Compound & Symmetry & System & lab value & Theory & Remark & Result \\
\hline
BiSbTe3 & P21/m & - & - & PBE+D3(BJ) & - & mean spacing of the layers 10.01 Å \\
matlockite (PbFCl) & - & (1 0 0) surface, 6.1 Å film & - & GGA-PBE & - & ionization potential 6.35 eV \\
Al3PAs2 & Cm & - & - & r²SCAN & doubtful & mean electron effective mass 0.32 electron masses \\
mohite (dicopper tin trisulfide) & - & (0 1 0) surface, 17.1 Å film & Cu2SnS3 (Cc): ionisation energy 5.18 eV (powder, photoemission yield spectroscopy) & GGA-PBEsol & - & ionization potential 4.97 eV \\
zinc silicon nitride & R3m & S_N defect (next to 1 Si), 1 in 14 & - & LDA & doubtful: it includes the strain energy of another functional's geometry & substitution energy 2.49 eV \\
Co4SiGe & P21/m & (0 1 0) surface, 7.4 Å film & - & GGA-PBEsol & - & work function 4.90 eV \\
HfSe & - & (11-20) film, about 9 Å thick & - & r²SCAN+SOC & - & density of states within about 0.2 eV of the Fermi level 0.499 states/eV per atom \\
Zn5S3Se2 & R3m & (11-20) surface, 5.8 Å film & - & PBE+D3 & doubtful: it includes the strain energy of another functional's geometry & surface energy 0.70 J/m² \\
BiSbI6 & R3 & nanosheet, 3 layers & - & r²SCAN+rVV10 & - & ionization potential 6.33 eV \\
boron nitride & - & (110) surface slab, about 9 Å thick, with Al for the outermost B & - & r²SCAN & - & ionization potential 2.92 eV \\
YSc2AlN4 & Cm & (0 1 0) surface, 7.9 Å film & - & revPBE & - & electron affinity 2.31 eV \\
silver & - & - & Poisson's ratio 0.37 (fcc, 298 K), longitudinal speed of sound 3650 m/s, or 3.65 km/s (298 K), transverse speed of sound 1590 m/s (from measured elastic properties), Debye temperature 215 K (fcc, 298 K) & GGA-PBE & - & Poisson's ratio (Hill average) 0.363; longitudinal speed of sound in a polycrystal 3.561 km/s; transverse speed of sound in a polycrystal 1.654 km/s; elastic Debye temperature 212.2 K \\
tarbuttite (HZn2PO5) & - & Al_Zn defect (site 1 of 2), 1 in 8 & - & r²SCAN+rVV10 & doubtful: it includes the strain energy of another functional's geometry & substitution energy -0.73 eV \\
Ga2CO & P3m1 & - & - & GGA-PBE & - & density of states within about 0.4 eV of the Fermi level 0.105 states/eV per atom \\
LaSi2TaO8 & I-4m2 & (1 0 0) surface, 6.9 Å film & - & GGA-PBEsol & - & ionization potential 7.27 eV \\
SnGe2Si3N8 & Pm & Ga substituting for Ge (site 1 of 2), 1 in 4 & - & GGA-PBEsol & - & lattice constant a 7.956 Å; lattice constant b 3.052 Å; lattice constant c 7.954 Å; mean distance from the doped site to its 4 nearest neighbours 1.894 Å; change in volume per atom 0.930 % \\